Simulation summary

[r²SCAN] CuSeY2 [Cmcm], (1 0 0) slab, 11.6 Å thick layer: surface energy per unit area = 1.3 J/m2
[HSE06] orthorhombic molybdenum trioxide, Fe incorporated on the Mo sublattice (Fe_Mo), Fe doping level: 6.25% (remark: doubtful: the cells may differ in a second way, such as a distortion that only some of them made, so their differences needn't come from the stated change): calculated largest gap near EF = 2.123 eV, calculated gap between the highest occupied and lowest unoccupied levels = 2.123 eV, net spin magnetization integrated over the cell = 4 Bohr magnetons, largest single-site spin moment (m_max) = 3.602 Bohr magnetons [lab value: undoped MoO3 (orthorhombic layered, Pnma): band gap = 3.0 eV]
[HSE06] NiSb3Zr5 [P63/mcm], Au incorporated on the Ni sublattice (Au_Ni), 1-in-4 replacement: substitutional energy = -0.2 eV
[r²SCAN] Au8Pd2Y, (100) film, with a thickness of about 7 Å, orientation given in the ordered crystal's own axes: E_vac − EF = 4.8 eV
[PBEsol] PbSr3Te4 [P4/mmm], (1 1 0) slab, 16.4 Å thick layer: IP = 4.6 eV
[PBEsol] Ba3Sr3La2In8 [I4/mmm]: bulk modulus B0 = 33 GPa
[r²SCAN] Cr2MoWZr2 [C2/m]: crystallographic density Dx = 9.395 g/cm³, mean nearest-neighbour distance = 2.733 Å, a-axis lattice constant = 9.015 Å, b-axis length = 5.163 Å, unit cell dimension c = 5.302 Å, angle between the a and c axes of the conventional cell = 125.8 deg
[PBEsol] BiFr3 [Fm-3m] (remark: doubtful): DOS near EF (about ±0.2 eV) = 0.312 states/eV per atom
[r2SCAN+rVV10] In3Se4 [R-3m], Pt incorporated on the In sublattice (Pt_In) (6-fold site), 1-in-12 replacement: a-axis lattice constant = 3.994 Å, unit cell dimension c = 38.46 Å, average bond length at the dopant site (6 nearest neighbors) = 2.707 Å, per-atom volume change ΔV/V0 = 0.155 %
[HSE06] C4Si3W [Cm], (0 1 0) slab, 6.2 Å thick layer: calculated E_gap = 0.2 eV
[r²SCAN] Se6TeTi2, sheet: a-axis lattice constant = 3.695 Å, b-axis length = 19.52 Å, thickness between the outermost atoms = 3.137 Å
[PET-MAD-S 1.6 (machine-learned potential)] BaSn2Te3 [Pmc21] (remark: without LO-TO splitting): maximum zone-center phonon frequency (no LO-TO splitting) = 148 cm-1
[PET-MAD-S 1.6 (machine-learned potential)] LiNbOsSn [F-43m]: shear modulus (VRH average) = 57.37 GPa, isotropic Young's modulus in the Voigt–Reuss–Hill (VRH) scheme = 154.1 GPa, single-crystal elastic constant C11 = 216.4 GPa, single-crystal elastic constant C12 = 137.4 GPa, single-crystal elastic constant C44 = 73.68 GPa, Poisson's ratio from the Hill-averaged bulk and shear moduli = 0.343
[r²SCAN] PdSe2Zr6 [P-62m], (10-10) slab, 19.3 Å thick layer: DOS near EF (about ±0.2 eV) = 0.807 states/eV per atom
[BLYP+D3] BiCsSTe [R3m], neutral Cs vacancy defect (Vac_Cs), periodic cell with 28 atoms: calculated largest gap near EF = 1.351 eV, calculated gap between the highest occupied and lowest unoccupied levels = 0.000 eV
[HSE06] ordered ZnGa1.5Al1.5 [Immm], (0 1 0) slab, 9.9 Å thick layer: calculated E_gap = 0.0 eV
[HSE06] ilmenite magnesium titanate, (10-11) slab, 4.2 Å thick layer: conduction band minimum below the vacuum level = 1.2 eV
[r²SCAN] SrI2-type europium(II) iodide: atomic volume = 41 Å^3/atom [lab value: EuI2 (Pnma): volume = 41.82 Å³/atom (293 K, diffraction)]
[HSE06] Al2BiP [I-42d]: single-crystal elastic constant C44 = 49.04 GPa, Poisson's ratio from the Hill-averaged bulk and shear moduli = 0.259, longitudinal sound velocity vl (polycrystalline) = 4.900 km/s, speed of sound (shear waves, polycrystal) = 2.795 km/s, ΘD (elastic) = 314.5 K
[mBEEF] Mo2SnV3 [Cmmm] (remark: doubtful: it includes the strain energy of another functional's geometry): ΔE_mix vs. Cmmm Mo5Sn and Cmmm V5Sn = -112.7 meV atom⁻¹
[LDA] LaYTa2O8 [C2] (remark: doubtful: it includes the strain energy of another functional's geometry): formation energy from the elements = -3.6 eV atom⁻¹
[RS-DDH] Na2CaP2O7 [P-1], Ge substituting for P (site 2 of 2), 1 in 8: calculated gap between the highest occupied and lowest unoccupied levels = 4.885 eV, net spin magnetization integrated over the cell = 1 Bohr magnetons, largest single-site spin moment (m_max) = 0.805 Bohr magnetons
[HSE06] Cu5Ni7 [Pmm2]: calculated E_gap = 0.0 eV
[PBEsol] Hf2Ti2N3 [P-1], neutral Hf-on-Ti antisite, 35-atom cell, from the pure elements: E_form = 0.6 eV
[HSE06] La5SnTe4 [I4/m], (1 0 0) slab, 10.2 Å thick layer: E_vac − EF = 2.8 eV
[HISS] Ga3Rh2Sr2 [C2/m], Co incorporated on the Rh sublattice (Co_Rh), 1-in-8 replacement (remark: doubtful: the cells may differ in a second way, such as a distortion that only some of them made, so their differences needn't come from the stated change): DOS near EF (about ±0.4 eV) = 0.311 states/eV per atom
[r2SCAN+rVV10] CSY2 [P63/mmc], (11-20) slab, 5.5 Å thick layer: conduction band minimum below the vacuum level = 2.9 eV
[PBEsol] IrMnSnTi [F-43m]: formation energy from the elements = -0.4 eV atom⁻¹
[PBEsol] AgBaLuS3 [Cmcm]: formation energy from the elements = -1.7 eV atom⁻¹
[SOGGA] Na2MnSnO4 [P2/m]: DOS near EF (about ±0.4 eV) = 0.150 states/eV per atom, spin polarisation near the Fermi level = 83.08 %, largest single-site spin moment (m_max) = 4.371 Bohr magnetons
[PBEsol] magnesium germanium arsenide [I-42d], P incorporated on the Ge sublattice (P_Ge), 1-in-8 replacement: substitutional energy = 1.1 eV
[r2SCAN+D3(BJ)] S8SiZr3 [P-3m1]: DOS near EF (about ±0.4 eV) = 0.134 states/eV per atom, shear modulus (VRH average) = 24.45 GPa, isotropic Young's modulus in the Voigt–Reuss–Hill (VRH) scheme = 60.57 GPa, single-crystal elastic constant C11 = 146.5 GPa, single-crystal elastic constant C12 = 33.21 GPa, single-crystal elastic constant C13 = 11.35 GPa